{"compound": "monoclinic InAl3Sc2N6", "space_group": "C2/m, monoclinic", "method": "GGA-PBEsol", "volume [Å³/atom]": 10.2}
{"compound": "rhombohedral HgZnSeTe", "space_group": "R3m, rhombohedral", "method": "GGA-PBEsol", "volume [Å³/atom]": 28.2}
{"compound": "orthorhombic Cd3SeTe2", "space_group": "Imm2, orthorhombic", "method": "GGA-PBEsol", "volume [Å³/atom]": 32.2}
{"compound": "α-Li2O", "method": "MACE-MPA-0 (machine-learned potential)", "volume [Å³/atom]": 8.4, "experiment": "volume = 8.23 Å³/atom (diffraction)"}
{"compound": "cubic YB6", "space_group": "Pm-3m, cubic", "method": "GGA-PBE", "volume [Å³/atom]": 9.8}
{"compound": "rhombohedral AlGaO3", "space_group": "R3c, rhombohedral", "method": "PET-OMat-S (machine-learned potential)", "volume [Å³/atom]": 9.4}
{"compound": "EuGe2-type BaSi2", "method": "GGA-PBEsol", "volume [Å³/atom]": 24.8, "experiment": "volume = 25.20 Å³/atom (diffraction)"}
{"compound": "rhombohedral GaAlInScO6", "space_group": "R3, rhombohedral", "method": "GGA-PBEsol", "volume [Å³/atom]": 10.4}
{"compound": "monoclinic Ge3STe2", "space_group": "Cm, monoclinic", "method": "SevenNet-0 (machine-learned potential)", "remark": "doubtful: it relaxed to a cell whose proportions differ from the given one's by over 8%", "volume [Å³/atom]": 27.5}
{"compound": "TiMo3CN3", "space_group": "P3m1", "method": "GGA-PBEsol", "volume [Å³/atom]": 9.9}
{"compound": "monoclinic CaSrN", "space_group": "P2/m, monoclinic", "method": "PET-OMat-S (machine-learned potential)", "volume [Å³/atom]": 26.8}
{"compound": "orthorhombic Cd4YSbS3O", "space_group": "Pmmm, orthorhombic", "method": "GGA-PBE", "volume [Å³/atom]": 23.8}
{"compound": "Pd2Se2TeS", "space_group": "P21", "method": "revTPSS", "volume [Å³/atom]": 23.7}
{"compound": "monoclinic ZrLu", "space_group": "Cm, monoclinic", "method": "GGA-PBEsol", "volume [Å³/atom]": 24.6}
{"compound": "orthorhombic Nb2TiTaO8", "space_group": "Pmmm, orthorhombic", "method": "GGA-PBEsol", "remark": "doubtful", "volume [Å³/atom]": 11.4}
{"compound": "monoclinic Co3PtPd2O6", "space_group": "C2/m, monoclinic", "method": "PET-OMat-S (machine-learned potential)", "volume [Å³/atom]": 10.5}
{"compound": "orthorhombic Zr2HfN3", "space_group": "Immm, orthorhombic", "method": "GGA-PBEsol", "volume [Å³/atom]": 11.7}
{"compound": "trigonal GaInSeS", "space_group": "P3m1, trigonal", "method": "PBE+D3(BJ)", "volume [Å³/atom]": 25.3}
{"compound": "rock salt SnTe", "space_group": "Fm-3m, cubic", "method": "GGA-PBE", "volume [Å³/atom]": 32.9, "experiment": "volume = 31.11 Å³/atom (diffraction)"}
{"compound": "tetragonal ZnMgTe2", "space_group": "P-4m2, tetragonal", "method": "RPBE", "volume [Å³/atom]": 33.0}
{"compound": "orthorhombic Nb2TaCN2", "space_group": "Immm, orthorhombic", "method": "PET-MAD-S 1.6 (machine-learned potential)", "volume [Å³/atom]": 11.0}
{"compound": "trigonal Hg2STe", "space_group": "P3m1, trigonal", "method": "Stillinger-Weber (force field)", "volume [Å³/atom]": 29.0}
{"compound": "cubic Sn2Ir", "space_group": "Fm-3m, cubic", "method": "GGA-PBEsol", "volume [Å³/atom]": 21.3, "experiment": "volume = 21.22 Å³/atom (diffraction)"}
{"compound": "TaNbN2", "space_group": "P-6m2", "method": "GGA-PBEsol", "volume [Å³/atom]": 10.4}
{"compound": "Ge3Si2C", "space_group": "Cm", "method": "GGA-PBEsol", "volume [Å³/atom]": 17.4}
{"compound": "monoclinic Bi2O2Te", "space_group": "C2/m, monoclinic", "method": "GGA-PBEsol", "volume [Å³/atom]": 19.9}
{"compound": "tetragonal Hg3ZnNa4As4", "space_group": "I-42m, tetragonal", "method": "GGA-PBEsol", "volume [Å³/atom]": 22.6}
{"compound": "orthorhombic WTaO4", "space_group": "Cmmm, orthorhombic", "method": "GGA-PBEsol", "volume [Å³/atom]": 11.4}
{"compound": "tetragonal AgLiCs2Cl4", "space_group": "P4mm, tetragonal", "method": "GGA-PBE", "volume [Å³/atom]": 31.3}
{"compound": "trigonal Ti2HfN3", "space_group": "P-3m1, trigonal", "method": "MACE-MPA-0 (machine-learned potential)", "volume [Å³/atom]": 10.3}
{"compound": "CsRbPtCl3Br3", "space_group": "R3m", "method": "PET-OMAD-S (machine-learned potential)", "volume [Å³/atom]": 30.6}
{"compound": "L12-ordered Pt3Cu", "method": "GGA-PBEsol", "volume [Å³/atom]": 14.2}